[DFT-PBEsol] La2CdCu (Pm), on the lattice of La2AuCu: mean nearest-neighbour distance = 2.914 angstrom, mean distance between the cadmium site and the 9 closest atoms = 3.076 angstrom
[r²SCAN+SOC] Ga3AgSc2 (P3m1): formation enthalpy = -0.57 eV/atom
[DFT-r2SCAN] ZrRu2Ge (P4/mmm): bulk modulus K = 217 GPa
[r²SCAN+SOC] NbCu (P4/mmm): calculated band gap = 0.00 eV
[DFT-HSE06] W5Ta (Cmmm), 6 GPa (remark: without LO-TO splitting): highest-frequency Γ mode without LO–TO splitting = 235 cm-1
[DFT-PBEsol] InAu3 (Pmmn), uniaxially strained by -2% along [001]: mean atomic volume = 17.8 Å^3/atom [observed: unstrained InAu3 (Pmmn): volume 17.98 Å³/atom (diffraction)]
[SevenNet-l3i5 (machine-learned potential)] MgCd4O5 (I4/m): formation enthalpy = -1.31 eV/atom
[DFT-r2SCAN] Sc4Sb3Se (Pm-3m): mean atomic volume = 24.4 Å^3/atom
[DFT-PBEsol] CdMgTe2 (P-4m2): calculated band gap = 1.39 eV
[WC] wurtzite zinc monosulfide, uniaxially strained by -3% along [1-100]: mean atomic volume = 19.0 Å^3/atom [observed: unstrained ZnS (P63mc): volume 19.81 Å³/atom (diffraction)]
[PBEsol+SOC] VSnHf2Se8 (P3m1): density of states within about 0.4 eV of the Fermi energy = 0.321 states/eV per atom, maximum spin magnetic moment on a single atom = 1.360 μ_B, largest single-atom μ_orb (magnitude) = 0.025 μ_B
[DFT (LDA)] CuAgIn2Se4 (I-4): Γ-point frequency of the computational cell's topmost phonon branch = 218.2 cm-1
[DFT-r2SCAN] Ni2Si3 (P6_3/mmc): lowest q = 0 optical phonon frequency ν_opt (minus sign if imaginary) = 104.5 cm-1
[MS-PBEl] AlNiCuHf (F-43m), fixed HfPdNiAl cell: total magnetic moment per atom = 0.00 Bohr magnetons per atom
[PBEsol+DMFT] AlMoB4 (Immm): maximum long-time d-shell magnetic moment in the paramagnetic phase = 0.113 μ_B, maximum short-time (τ = 0) d-shell moment = 1.692 μ_B, QP mass enhancement = 1.087
[DFT-PBEsol] B1 cadmium monosulfide, biaxial ε∥ = +3%, (111) plane: energy relative to the unstrained structure = 13.88 meV per atom, average in-plane stress (tensile positive) = 3.675 GPa